[GGA-PBEsol] B1 MgS: compression modulus = 79 GPa; vs experiment: bulk modulus = 78.9 GPa (powder, high-pressure equation of state)
[rev-vdW-DF2] BrCrS [Pmmn, No. 59], at 4 GPa: magnetic moment = 1.0 μ_B/atom; vs experiment: BrCrS (orthorhombic layered van der Waals, Pmmn) at ambient pressure: saturation moment per atom = 0.9167 μB (single crystal, in a saturating field, magnetization)
[GGA-PBE] F₃SnTl [Pm-3m, No. 221], at 4.5 GPa: volume per atom = 19 Å^3/atom
[PET-OMat-S (machine-learned potential)] Ni₃Ru₃TiW [Pmm2, No. 25] (remark: without LO-TO splitting): highest phonon wavenumber at q = 0 (without LO–TO splitting) = 246 cm-1